DFT results

Within r2SCAN+rVV10, tetragonal Br1 Cl4 Rb2 Sb1 (I4mm) is found to have a formation energy of -1.64 eV/atom.
Within r2SCAN+rVV10, orthorhombic Cs2 F2 O4 Os1 (Imm2) is found to have a formation energy of -1.93 eV/atom.
Mn3Al8O18 (R-3) was studied in r2SCAN+U, where its formation energy equals -2.87 eV/atom.
Ca3Al (Cmcm) was studied in PBE, where its formation energy equals -0.10 eV/atom.
Within r2SCAN+rVV10, tetragonal sodium orthothiosilicate (P-42_1c) is found to have a formation energy of -1.26 eV/atom.
Within r2SCAN+U, orthorhombic gadolinium chromite (Pnma) is found to have a formation energy of -3.17 eV/atom.
Within r2SCAN+U, RbFe2V2O8 (P-1) is found to have a formation energy of -2.14 eV/atom.
double perovskite Ba2MnMoO6 was studied in HSE06, where its formation energy equals -2.50 eV/atom.
tetragonal Cl1 Ge1 I1 (P4mm) was studied in rev-vdW-DF2, where its formation energy equals -0.57 eV/atom.
rhombohedral Ac1 La1 Mo2 N6 (R3) was studied in r2SCAN, where its formation energy equals -1.09 eV/atom.
Within PBE, orthorhombic Cr1 O3 Sr2 (Immm) is found to have a formation energy of -2.36 eV/atom.
Within r2SCAN, monoclinic Ag5 Al2 Fe3 S10 (Pm) is found to have a formation energy of -0.61 eV/atom.
orthorhombic B5 Co2 Mo2 Nb1 (Cmcm) was studied in r2SCAN, where its formation energy equals -0.39 eV/atom.
Within HSEsol, tetragonal F4 Ga1 Rb1 (P4/mbm) is found to have a formation energy of -2.92 eV/atom.
In the lab, FeF3 (R-3c) shows a formation enthalpy of -1041.8 kJ/mol (powder, 298.15 K, gas equilibrium measurements). Within r2SCAN+rVV10, rhombohedral FeF3 (R-3c) is found to have a formation energy of -2.64 eV/atom.
Within r2SCAN, VCr2GeB4 (Pmmm) is found to have a formation energy of -0.34 eV/atom.
Within r2SCAN, Er2SnSb2 (P4/nmm) is found to have a formation energy of -0.94 eV/atom.
trigonal Ba3 O9 Tc2 Ti1 (P-3m1) was studied in r2SCAN, where its formation energy equals -2.75 eV/atom.
When LuPO4 (I41/amd) is measured, the formation enthalpy is -1956 kJ/mol (powder, 298.15 K, oxide-melt solution calorimetry). Within PBE, zircon-type LuPO4 (I41/amd) is found to have a formation energy of -2.96 eV/atom.
Within r2SCAN, rhombohedral Pb1 S2 Yb1 (R-3m) is found to have a formation energy of -1.53 eV/atom.
orthorhombic Br3 Cu2 Tl1 (Cmcm) was studied in r2SCAN, where its formation energy equals -0.56 eV/atom.
monoclinic Hg3 La6 Sb8 (C2) was studied in r2SCAN+rVV10, where its formation energy equals -1.03 eV/atom.
Within r2SCAN, orthorhombic Al1 Ni1 Sc1 (Pnma) is found to have a formation energy of -0.65 eV/atom.
Within r2SCAN, rhombohedral Co1 Fe3 Mn2 O8 (R-3m) is found to have a formation energy of -1.72 eV/atom.